Computed values

Q: What does GGA-PBEsol give for InLiH₂F₂ (R3m)?
A: The volume is 10.9 Å³/atom.

Task: estimate the GLLB-SC result for WMoTeSe3 (P1) (+1% uniaxial strain along [001]).
Answer: mean electron mass 0.69 m_e

Task: estimate the PET-OMat-S (machine-learned potential) result for ZrSiO₄ (zirconium silicate) (P6₃mc).
Answer: volume 23.8 Å³/atom
In experiments on ZrSiO4 (I41/amd), the volume is 10.88 Å³/atom (diffraction).

Task: estimate the GGA-PBEsol result for InGaSe3 (C2/m).
Answer: energy of formation -0.41 eV/atom